DFT results

formula, space group, case, measured, theory, remark, result
stannite-type copper magnesium tin sulfide, -, -, -, r²SCAN's bands fitted to HSE06's (with spin-orbit coupling), -, "band gap of the bands used, in HSE06 with spin-orbit coupling 1.50 eV"
α-diniobium carbide(301), "Pnma, no. 62", -, -, r2SCAN, -, work function 4.22 eV
BaCu2O2, I41/amd, -, -, r²SCAN's bands fitted to HSE06's (with spin-orbit coupling), -, "band gap of the bands used, in HSE06 with spin-orbit coupling 2.70 eV"
zircon-type tantalum borate, -, -, -, "AMSET without the carriers' screening of phonons (r²SCAN's bands fitted to HSE06's, with spin-orbit coupling)", -, share of polar phonons in the pure crystal's scattering of holes at 600 K 99 %; ratio of the best axis's peak power factor with holes at 600 K by AMSET to the worst axis's at that doping 1.6; peak power factor with holes at 600 K by AMSET along the best axis 4.2 μW/(cm K²); conductivity with 10¹⁹ holes per cm³ at 600 K by AMSET 5 S/cm; mobility with 10¹⁹ holes per cm³ at 600 K by AMSET 3 cm²/(V s)
tetragonal Sc3MgRu2, "P4/mmm, no. 123", -, -, r2SCAN, -, "product of λ and the phonons' mean square energy in r2SCAN, with any correction for spin-orbit coupling 120 meV²; logarithmic mean energy of the phonons that couple in r2SCAN, with any correction for spin-orbit coupling 18.5 meV"
monoclinic Sc5GeTe5, "C2/m, no. 12", -, -, r2SCAN, -, magnetic moment 0.00 μB/atom
tetragonal Ba3SiO5 (tribarium silicate), "I4/mcm, no. 140", -, -, DD-RSH-CAM with spin-orbit coupling, -, computed excess of the least direct gap over the band gap by DD-RSH-CAM 0.03 eV
Zr2Ga3, Fdd2, -, -, r²SCAN with the coupling to phonons, -, "Sommerfeld coefficient γ in r2SCAN, with any correction for spin-orbit coupling 7.09 mJ/(mol K²)"
tetragonal LaCoGe, "P4/nmm, no. 129", -, -, "Meep, on r²SCAN", -, wire-grid extinction ratio at 365 nm 24.8 dB; wire-grid transmittance at 365 nm 66 %
Y2PbTe, P4/mmm, temperature: 300, -, r²SCAN+rVV10, "without scattering by electrons; metallic, and in good metals electrons carry most of the heat; the lattice part leaves out scattering by electrons, so may be too high", lattice thermal conductivity in its best direction at 300 K by the Boltzmann equation in r2SCAN 21.20 W/(m K); mean lattice thermal conductivity with one isotope of each element at 300 K by the Boltzmann equation in r2SCAN 21.05 W/(m K); lattice thermal conductivity along a at 300 K by the Boltzmann equation in r2SCAN 20.41 W/(m K); lattice thermal conductivity along b at 300 K by the Boltzmann equation in r2SCAN 20.41 W/(m K); lattice thermal conductivity along c at 300 K by the Boltzmann equation in r2SCAN 21.20 W/(m K)
orthorhombic Mg2CrGa3, "Cmcm, no. 63", -, -, r2SCAN, -, volume 17.2 Å³/atom
monoclinic ordered CuInSe1.5S0.5, "C2, no. 5", -, -, Boltzmann equation in the hybrid HSE06, -, "share of the lattice thermal conductivity that is tunnelling between modes at 300 K by the Boltzmann equation in HSE06 1.87 %; ratio of the lattice thermal conductivity in HSE06 at 300 K in the best direction to that in the worst 1.12; lattice thermal conductivity in HSE06 at 300 K in the worst direction 5.26 W/(m K); mean width of the phonons, as a share of their frequency, in HSE06 at 300 K 3.1 %; mean lattice thermal conductivity at 300 K by the Boltzmann equation in HSE06 5.52 W/(m K)"
tetragonal ScZr4N5, "I4/m, no. 87", -, -, anisotropic Eliashberg theory in r²SCAN, -, "superconducting temperature by anisotropic Eliashberg theory in r2SCAN, with any correction for spin-orbit coupling 8.2 K"
SmGaO3, Pnma, -, -, HSE06, 4f levels left out, computed band gap 5.70 eV
Ca6Al7O16F, I-42d, (101) surface, -, r2SCAN, may be polar, surface energy 1.43 J/m2
Cu2InS3, Fdd2, -, -, r2SCAN, -, volume 19.8 Å³/atom
cubic BaSrZnWO6, "F-43m, no. 216", -, -, "r²SCAN with the gap of HSE06, with independent particles", -, highest principal refractive index at 532 nm 2.17
rhombohedral Ho4SeS2, "R-3m, no. 166", -, -, r2SCAN, -, volume 23.4 Å³/atom
tetragonal ordered Mg0.5Cd0.25Zn0.25Se, "I-42m, no. 121", -, -, HSE06, -, lattice thermal conductivity in its best direction at 300 K by the Boltzmann equation in HSE06 8.54 W/(m K); rise in the lattice thermal conductivity in HSE06 at 300 K with one isotope of each element 4.06 %
cubic Sr2OsH6, "Fm-3m, no. 225", -, -, HSE06, -, computed band gap 3.68 eV
monoclinic CaAlSiO4F, "C2/c, no. 15", -, -, r2SCAN, -, lattice thermal conductivity along a at 300 K by the Boltzmann equation in r2SCAN 8.05 W/(m K); lattice thermal conductivity along b at 300 K by the Boltzmann equation in r2SCAN 7.07 W/(m K); lattice thermal conductivity along c at 300 K by the Boltzmann equation in r2SCAN 5.86 W/(m K); free path beyond which half of the heat is carried at 300 K by the Boltzmann equation in r2SCAN 17.0 nm; mean lattice thermal conductivity with one isotope of each element at 300 K by the Boltzmann equation in r2SCAN 7.41 W/(m K); share of the heat-carrying phonons' scattering that is by four-phonon collisions at 300 K by the Boltzmann equation in r2SCAN 8.9 %
tetragonal SrCu2As2, "I4/mmm, no. 139", -, "band gap = 0 eV (a metal, no gap)", r2SCAN, -, computed band gap 0.00 eV
cubic MnSc2O4, "Fd-3m, no. 227", -, -, r²SCAN+U, -, free path beyond which half of the heat is carried at 300 K by the Boltzmann equation in r2SCAN+U 103.2 nm; share of the heat-carrying phonons' scattering that is by four-phonon collisions at 300 K by the Boltzmann equation in r2SCAN+U 4.0 %
Ba8AuN4, R-3m, -, -, r²SCAN+rVV10, -, bulk modulus 28 GPa